Calculated properties

Q: What does r2SCAN meta-GGA give for cubic Ag4SbBi (F-43m)?
A: The heat of formation is 0.15 eV per atom.

Q: What does HSE06 hybrid DFT give for a two-dimensional crystal of PbAt2 (bilayer, 0° twist, At atop Pb)?
A: The calculated Eg is 2.50 eV.

Task: estimate the PET-OMat-S (machine-learned potential) result for orthorhombic InAl2PSb2 (Imm2).
Answer: Debye temperature derived from elastic moduli 278.8 K

Q: What does r2SCAN meta-GGA give for monoclinic Ba2Ca2SeSTe2 (Pm) ((1,1) superlattice)?
A: The directionally averaged hole effective mass (harmonic mean) is 0.483 mₑ.

Task: estimate the DFT (PBEsol) result for orthorhombic PbCu2O3 (Pmmn).
Answer: near-Fermi-level density of states (DOS, window half-width ≈ 0.4 eV) 0.332 states/eV per atom, GH 20.99 GPa, E_VRH 56.04 GPa, highest zone-center phonon frequency of the computed cell 603.1 1/cm, ν_VRH 0.335 and speed of sound (longitudinal, polycrystalline) 3.337 km/s

Task: estimate the PET-OMat-S (machine-learned potential) result for Ti2Tc2NiPdAl2 (P-4m2) (2 + 2 superlattice).
Answer: heat of formation -0.59 eV per atom

Task: estimate the SCAN+rVV10 result for trigonal Ag2Pt (P-3m1) (remark: doubtful: it includes the strain energy of another functional's geometry).
Answer: heat of formation -0.04 eV per atom

Q: What does r2SCAN meta-GGA give for monoclinic Ba2MoWO8 (P2/c) ((2,2) superlattice)?
A: The theoretical density is 5.619 g/cm^3, the mean nearest-neighbor separation is 1.944 Å, the unit-cell parameter a is 5.637 Å, the b is 12.70 Å, the c-axis lattice parameter is 5.636 Å and the conventional unit cell angle β is 90.01 °.

Q: What does HSEsol give for Ag2Zn2InGa (Pm)?
A: The calculated Eg is 0.00 eV.

Q: What does TM give for orthorhombic V2FeRu (Pmmm) ((3,3) superlattice)?
A: The near-Fermi-level density of states (DOS, window half-width ≈ 0.4 eV) is 1.182 states/eV per atom, the spin polarization around the Fermi energy is 30.55 % and the max. atomic spin moment ms is 1.448 μB.

Experiment gives NbSe2 (2H, P63/mmc) a band gap of 0 eV (a metal, no gap).
Task: estimate the PBEsol+DMFT result for hexagonal NbSe2 (niobium diselenide) (P63mc).
Answer: calculated Eg 0.00 eV

Task: estimate the r2SCAN meta-GGA result for orthorhombic MgIrZn (Amm2).
Answer: near-Fermi-level density of states (DOS, window half-width ≈ 0.4 eV) 0.267 states/eV per atom

In the lab, MgGeO3 (C2/c) shows a volume of 10.88 Å³/atom (293 K, diffraction).
Q: What does DFT (PBEsol) give for post-perovskite magnesium metagermanate (Cmcm)?
A: The cell volume per atom is 9.2 Å³ per atom.

Task: estimate the DFT-LDA result for CaRu2SiGe (I4mm) (remark: doubtful: it includes the strain energy of another functional's geometry).
Answer: heat of formation -0.62 eV per atom

Task: estimate the MACE-MPA-0 (machine-learned potential) result for La2FeIrPd2Sb4 (P21/m) (2 + 2 superlattice).
Answer: heat of formation -0.75 eV per atom

Task: estimate the TASK result for tetragonal Ba2Zn (I4/mmm).
Answer: near-Fermi-level density of states (DOS, window half-width ≈ 0.4 eV) 0.824 states/eV per atom

Task: estimate the BLYP result for tetragonal PbZr3 (I4/mmm).
Answer: near-Fermi-level density of states (DOS, window half-width ≈ 0.4 eV) 1.196 states/eV per atom

Task: estimate the HSE06 hybrid DFT result for orthorhombic ZnSnAsP (I212121) ((1,1) superlattice).
Answer: cell volume per atom 24.0 Å³ per atom

Q: What does HSE06 hybrid DFT give for monoclinic ZnSiSbAs (C2) ((3,3) superlattice)?
A: The theoretical density is 4.926 g/cm^3, the mean nearest-neighbor separation is 2.459 Å, the unit-cell parameter a is 8.277 Å, the b is 11.38 Å, the c-axis lattice parameter is 13.11 Å and the conventional unit cell angle β is 108.2 °.

Q: What does r2SCAN meta-GGA give for Mn2FeGa (P4/mmm) (remark: doubtful: it relaxed to a cell whose proportions differ from the given one's by over 8%)?
A: The near-Fermi-level density of states (DOS, window half-width ≈ 0.4 eV) is 0.609 states/eV per atom, the spin polarization around the Fermi energy is -55.16 % and the max. atomic spin moment ms is 3.437 μB.

Q: What does MACE-MPA-0 (machine-learned potential) give for orthorhombic PdPbSe (Pca21)?
A: The GH is 16.27 GPa, the E_VRH is 44.67 GPa, the highest zone-center phonon frequency of the computed cell is 151.0 1/cm, the ν_VRH is 0.373, the speed of sound (longitudinal, polycrystalline) is 2.933 km/s and the transverse sound velocity vt of the polycrystalline aggregate is 1.319 km/s.

Q: What does r2SCAN meta-GGA give for tetragonal NiAuCuIn (P42/mmc)?
A: The near-Fermi-level density of states (DOS, window half-width ≈ 0.4 eV) is 0.393 states/eV per atom.

Q: What does MACE-MPA-0 (machine-learned potential) give for NbAg (Cmme)?
A: The cell volume per atom is 18.0 Å³ per atom.

Task: estimate the r2SCAN+D3(BJ) result for a sheet of Ni2SnTe2 (two layers, turned 180°, Te over Ni).
Answer: calculated Eg 0.00 eV